[r²SCAN] AlAuTh in No. 189: E_f = -0.67 eV atom⁻¹
[r2SCAN+D4] WNbLiO6 in No. 113: net magnetic moment μ = 0.00 Bohr magnetons per atom
[phonons alone in r2SCAN, at 300 K] Li2YCu2As2 in R-3m: electron λ_mfp (300 K, r2SCAN) = 6.0 nm
[r²SCAN] RuSb in No. 62: electrical resistivity at 300 K = 53.0 μΩ·cm
[r2SCAN+rVV10] AgYS2 in No. 109: net magnetic moment μ = 0.00 Bohr magnetons per atom
[r2SCAN+rVV10] PbCl2 in No. 225: min. optical phonon freq. = 78 1/cm, maximum phonon frequency ω_max = 197 1/cm
[r²SCAN] TiNb11CuSn3 in Pmm2: E_f = -0.14 eV atom⁻¹
[r²SCAN] RuYH3 in No. 63: Allen-Dynes logarithmic average frequency ωln calculated with the r2SCAN functional = 13.8 meV, clean-limit London penetration depth (r2SCAN) = 77 nm, ξ_clean (r²SCAN) = 139 nm, spread of SC gap Δ(k) over the FS, r2SCAN = 207 %, r2SCAN product λ⟨ω²⟩ of EPC constant and mean square phonon frequency = 1289 meV²
[r²SCAN] Bi6SrCs in No. 166: atomic volume = 38.5 Å^3/atom
[a learned potential, harmonic, on a structure that the potential relaxed and DFT didn't] Be22Hf6Li in No. 225: minimum optical mode frequency at Γ from a machine-learning force field (MLFF, imaginary modes negative) = 71 1/cm, MLIP highest zone-center phonon frequency without the non-analytical correction = 628 1/cm, lowest vibrational wavenumber among modes that double the unit cell (machine-learned force field, negative when imaginary) = 52 1/cm, largest imaginary phonon frequency from a machine-learning potential (given as negative, 0 if none) = 0 1/cm, upper limit of the phonon spectrum predicted by an ML potential = 632 1/cm, average vibrational frequency calculated with a machine-learned force field = 403 1/cm
[Boltzmann equation in r2SCAN] AuSr2NaO4 in No. 123, temperature: 300: average κL (r2SCAN, 300 K) = 4.24 W/(m K)
[r²SCAN] CaNaSbO4 in No. 26: static εr = 10.0
[r2SCAN+rVV10] MoO3 in No. 159: atomic volume = 14.8 Å^3/atom; vs lab value: MoO3 (Pnma): volume = 12.68 Å³/atom (diffraction)
[r²SCAN] SnBi2Te2F in No. 164: E_f = -0.64 eV atom⁻¹
[PBEsol, harmonic] Cs6OTe2 in Fm-3m, element: Cs: wavenumber of the softest Γ-point optical mode from DFT-PBEsol (negative when imaginary) = 21 1/cm, ω_max(Γ) (PBEsol, no NAC) = 245 1/cm, PBEsol-calculated frequency of the lowest-lying cell-doubling phonon (negative for an unstable mode) = 22 1/cm, largest imaginary phonon frequency from PBEsol (shown as negative, 0 if none) = 0 1/cm, maximum lattice vibrational frequency at the PBEsol level = 271 1/cm, average phonon frequency (PBEsol) = 75 1/cm
[r2SCAN+D4] trigonal Te in No. 152: E_f = 0.07 eV atom⁻¹; vs lab value: Te (amorphous): formation enthalpy = 2.7 kcal/mol (298 K, relative to crystalline Te)